Within r2SCAN, NbVMn4 in F-43m is found to have a bulk modulus of 98 GPa.

eringaite (calcium scandium silicate) was studied in GW (G0W0@r2SCAN), where its calculated energy gap equals 7.40 eV.

La2CdIn in Fm-3m was studied in r2SCAN, where its ρ_calc equals 6.79 g/cm³, its energy relative to the most stable decomposition products equals -5 meV/atom, its E_coh equals 3.36 eV/atom and its N(E_F) equals 0.56 per eV per atom.

Cs2CdGe4 in Pmmn (no spin) was studied in r2SCAN, where its calculated E_g^dir equals 1.63 eV.

NiSi3 in Cmcm was studied in r2SCAN, where its magnetic moment per atom equals 0.00 μB/atom.

CoPr2O4 in Cmce, #64 (double counting: following, kelvin: 600) was studied in PBEsol+DMFT at 600 K (remark: 4f levels left out), where its magnetic-ion share of the DOS at whichever edge of that gap has the smaller share equals 11 %.

Fe3IrPd2 in P4/mmm was studied in r2SCAN, where its formation energy equals -0.13 eV/atom.

When Mg3SbN (Pm-3m) is measured, the smallest direct gap is 1.3 eV (film, 295 K, optical absorption onset). Mg3SbN in R-3m, #166 was studied in HSE06, where its calculated E_g^dir equals 1.80 eV and its calculated energy gap including spin-orbit interaction equals 1.25 eV.

Within r2SCAN+U, Co9Cu3O16 in P-4m2, #115 is found to have a largest site-resolved magnetic moment of 2.47 μB, a μ_0M_s of 0.09 T and a FM stabilisation energy against the most favourable competing order of -3 meV per magnetic atom.

AlNaTe2 (102) in I-42d, #122 was studied in r2SCAN (remark: perhaps lowered by a distortion), where its surface formation energy equals 0.34 J/m².

Within r2SCAN+U, NaBiCu2F8 in I422 is found to have an elastic shear modulus of 26 GPa and a Young's modulus E of 70 GPa.

Within r2SCAN, Zn2MoO5 in P21/m is found to have a formation energy of -1.85 eV/atom.

Within r2SCAN, Zr3O (10-11) in R-3m, #166 is found to have a surface formation energy of 1.74 J/m².

Within r2SCAN, WCo3N5 in P3m1, #156 is found to have a mean atomic volume of 10.5 A^3/atom.

Within r2SCAN, Cu2GeMoO6 in P-1, #2 is found to have a mean atomic volume of 11.5 A^3/atom.

Within HSE06, Os2NiO6 in P42/mnm, #136 is found to have a calculated energy gap of 0.83 eV.

Within r2SCAN, Cr22CoCd7S40 in Cm, #8 is found to have a formation energy of -0.99 eV/atom.

Within PBEsol, Zr3Co in Cmcm is found to have a formation energy of -0.23 eV/atom.

Within r2SCAN+U, VSn2MgO6 in R-3, #148 is found to have a formation energy of -2.20 eV/atom.

Within r2SCAN, SnMnRu2 in Fm-3m, #225 is found to have an elastic shear modulus of 109 GPa and a Young's modulus E of 277 GPa.

Mn3TeS2 in Ibam, #72 was studied in r2SCAN, where its largest site-resolved magnetic moment equals 4.29 μB, its μ_0M_s equals 0.00 T and its FM stabilisation energy against the most favourable competing order equals -160.3 meV per magnetic atom.

Cu2SrBaS3 in I4mm, #107 was studied in r2SCAN, where its formation energy equals -1.35 eV/atom.

As measured, TeO2 (P41212) has a Young's modulus of 45 GPa. As measured, TeO2 (paratellurite, P41212) has a shear modulus of 19 GPa (298 K, isotropic average). Within r2SCAN+rVV10, tellurium(IV) oxide in P212121, #19 is found to have an elastic shear modulus of 24 GPa and a Young's modulus E of 62 GPa.

Sr3MnTc2O9 in C2/c was studied in r2SCAN+U, where its formation energy equals -2.52 eV/atom.

Within r2SCAN, NdCaNaF6 (10-11) in P3, #143 is found to have a surface formation energy of 0.74 J/m².

Within r2SCAN, PdYF7 in P21, #4 is found to have a mean atomic volume of 13.8 A^3/atom.

calcium orthosilicate in Pbam, #55 was studied in r2SCAN, where its electronic contribution to the dielectric constant from r2SCAN equals 3.47.

When CuFeO2 (P63/mmc) is measured, the volume is 11.42 Å³/atom (diffraction). Within r2SCAN+U, hexagonal copper(I) ferrite is found to have a mean atomic volume of 11.4 A^3/atom.

Within r2SCAN+rVV10, VSn2O4F in P21/c, #14 is found to have a formation energy of -2.20 eV/atom.

Within r2SCAN+rVV10, AsSe2 in C2, #5 is found to have an elastic shear modulus of 9 GPa and a Young's modulus E of 24 GPa.

Al3YS6 in R-3m, #166 was studied in r2SCAN+rVV10, where its formation energy equals -1.30 eV/atom.

Within r2SCAN, PdNiCa2NH in Pmmm, #47 is found to have an elastic shear modulus of 42 GPa and a Young's modulus E of 108 GPa.